Computed values

- HfPtS2Se2 (Pm): r2SCAN+rVV10 theoretical bandgap 0.9 eV
- Sc2Y (R-3m): PET-MAD-S 1.6 (machine-learned potential) E_f 0.1 eV per atom
- CdGeSb2Se5 (P3m1), +1% biaxial strain in the (0001) plane: LDA (remark: doubtful: the gap is so narrow that the bands may be crossed or inverted) theoretical direct gap Eg,dir 0.125 eV
- Li5Co9As7 (P-6): GGA-PBE largest on-site spin moment 0.010 μ_B
- Ta (Im-3m): MACE-MPA-0 (machine-learned potential) VRH shear modulus G 34.27 GPa, Young's modulus (Voigt–Reuss–Hill average) 97.33 GPa, second-order elastic constant C11 240.6 GPa, second-order elastic constant C12 184.0 GPa, second-order elastic constant C44 38.95 GPa, Poisson's ratio (Hill) 0.420; vs lab value: shear modulus 68.9 GPa (fiber), Young's modulus 186 GPa (bulk), C11 260.9 GPa (single crystal, 298 K), C12 158 GPa (bcc, single crystal), C44 82.5 GPa (single crystal), Poisson's ratio 0.35 (annealed)
- BaPTe3 (P21/c): MACE-MPA-0 (machine-learned potential) volume per atom 36 Å^3/atom
- C2HgTi2 (P4mm), fixed Ti2HgN2 cell: LDA (remark: doubtful) density of states within about 0.2 eV of the Fermi energy 0.265 states/eV per atom
- CuLaMo2O6 (P4/mmm): CHGNet 0.3.0 (machine-learned potential) (remark: without LO-TO splitting) highest phonon wavenumber at q = 0 (without LO–TO splitting) 467 cm^-1
- RhRu (R-3m): SCAN volume per atom 13 Å^3/atom
- Co2MnTi (Fm-3m): r²SCAN (remark: doubtful) density of states within about 0.2 eV of the Fermi energy 0.348 states/eV per atom, average Fermi velocity 4.217 10⁵ m/s, spin polarisation near the Fermi level 76.93 %, largest on-site spin moment 3.408 μ_B
- CdHgSTe (P2), -1.5% biaxial strain in the (100) plane: GGA-PBE theoretical direct gap Eg,dir 0.418 eV
- SSe7Sn4 (C2): LDA (remark: doubtful: it relaxed to a cell whose proportions differ from the given one's by over 8%) direction-averaged hole mass mh (harmonic mean) 0.302 m_e
- O5SZr (Pnma): SevenNet-l3i5 (machine-learned potential) (remark: without LO-TO splitting) highest phonon wavenumber at q = 0 (without LO–TO splitting) 1166 cm^-1
- ScAlN2 (R-3m): GW (G0W0@PBE) theoretical bandgap 1.9 eV
- PbSTe, sheet: RPBE (remark: doubtful) WF 5.3 eV
- GeSi3O8 (C2/m), -1% biaxial strain in the (100) plane: GGA-PBEsol direction-averaged hole mass mh (harmonic mean) 1.264 m_e, total energy per atom referenced to zero strain 2.916 meV/atom, average in-plane normal stress (+ tensile, − compressive) -5.305 GPa
- niobium phosphide (I41md): GGA-PBE (remark: doubtful) VRH shear modulus G 101.4 GPa, Young's modulus (Voigt–Reuss–Hill average) 257.8 GPa, second-order elastic constant C11 317.8 GPa, second-order elastic constant C12 162.6 GPa, second-order elastic constant C13 120.5 GPa, second-order elastic constant C33 263.2 GPa; vs lab value: C11 350 GPa (tetragonal non-centrosymmetric, single crystal, 77 K, ultrasound pulse-echo), C33 280 GPa (tetragonal, 1.8 K, ultrasound pulse-echo with density)
- Al2PSb (P3m1), -1.5% axial strain in the [11-20] direction: PBEsol+D3 (remark: doubtful: the gap is so narrow that the bands may be inverted) direction-averaged hole mass mh (harmonic mean) 0.267 m_e
- Fe3Ni5PdPt3 (Pm), +1.5% axial strain in the [100] direction: GGA-PBE density of states within about 0.4 eV of the Fermi energy 0.941 states/eV per atom, spin polarisation near the Fermi level -54.32 %, largest on-site spin moment 3.088 μ_B, total energy per atom referenced to zero strain 1.819 meV/atom, applied uniaxial stress (σ > 0 for tension) 3.058 GPa
- C3Hf2NZr2 (R-3m), +2.4% (0001) biaxial strain: GGA-PBE density of states within about 0.2 eV of the Fermi energy 0.161 states/eV per atom, total energy per atom referenced to zero strain 22.74 meV/atom, average in-plane normal stress (+ tensile, − compressive) 11.65 GPa
- MgO5Sb2 (Cmcm): GGA-PBEsol density of states within about 0.4 eV of the Fermi energy 0.210 states/eV per atom
- Ca2FeSbO6 (P21/m), at 1.5 GPa: GGA-PBE (remark: not the ground state) longest Fe bond length in the first coordination shell 2.116 angstrom, relative change in volume ΔV/V0 -1.170 %
- BrGe2P, two-dimensional (2D) nanosheet, isotropic in-plane strain of +2%: optB88-vdW ionisation energy 5.7 eV
- B2 NiTi (Pm-3m): EAM (force field) B0 130 GPa; vs lab value: bulk modulus 140 GPa (B2)